Simulation summary

monoclinic LiScN2F2 (P21/c) by GGA-PBEsol => mean F-site bond distance (CN = 3) 2.080 Å
rhombohedral Ru4Ge3Si (R3), +2% (0001) biaxial strain, out-of-plane dimension fixed by GGA-PBE => strain-induced change in total energy 14.24 meV/atom, average in-plane normal stress (+ tensile, − compressive) 7.780 GPa
trigonal ZrHfS4 (P3m1) by GGA-PBE (remark: doubtful: it includes the strain energy of another functional's geometry) => E_form -1.6 eV/atom
orthorhombic LiScCr2O4 (Pmmm) by GGA-PBEsol => electronic density of states near the Fermi level (within about 0.4 eV) 0.422 states/eV per atom, max. atomic spin moment ms 2.421 μ_B
tetragonal HfZr2TiO8 (P-42m), +0.75% axial strain in the [001] direction by SevenNet-l3i5 (machine-learned potential) => average volume per atom 11 Å3/atom
Pb2MoO5 (C2/m), +1% uniaxial strain along [010] by LAK => hole conductivity effective mass (directional harmonic mean) 2.119 m₀
β-Ga2O3 (C2/m), +2% biaxial strain in the (001) plane by GFN1-xTB (tight binding) => average volume per atom 12 Å3/atom [lab value: unstrained Ga2O3 (C2/m): volume 10.44 Å³/atom (273 K, diffraction)]
tetragonal MnFe (P4/mmm) by GGA-PBE (remark: doubtful) => ρλ figure of merit for basal-plane transport 4.376 10⁻¹⁶ Ω m², ρ0λ along c 4.741 10⁻¹⁶ Ω m²
hexagonal Cr3Ge2 (P-6m2) by GGA-PBEsol => minimum optical phonon frequency ω_min at the Γ point (imaginary modes negative) 106.3 cm^-1
rhombohedral GeSi3 (R3m) by GW (G₀W₀@PBEsol) => theoretical bandgap 1.0 eV
scheelite LaNbO4, (001) in-plane biaxial strain of +1% by PET-OMAD-S (machine-learned potential) => strain-induced change in total energy 1.723 meV/atom, average in-plane normal stress (+ tensile, − compressive) 1.874 GPa
hexagonal Au4Ge3Si3 (P-6m2) by SevenNet-l3i5 (machine-learned potential) => average volume per atom 20 Å3/atom
MoCoSi (P-62m), -1.5% uniaxial strain along [11-20] by WC => electronic density of states near the Fermi level (within about 0.2 eV) 1.142 states/eV per atom
Fe2Au3C (P4332) by GGA-PBE => average volume per atom 14 Å3/atom
tetragonal Pb2ZrTiO6 (P4/mmm) by GGA-PBE => average volume per atom 14 Å3/atom
WMo (R-3m) by GGA-PBE => average volume per atom 16 Å3/atom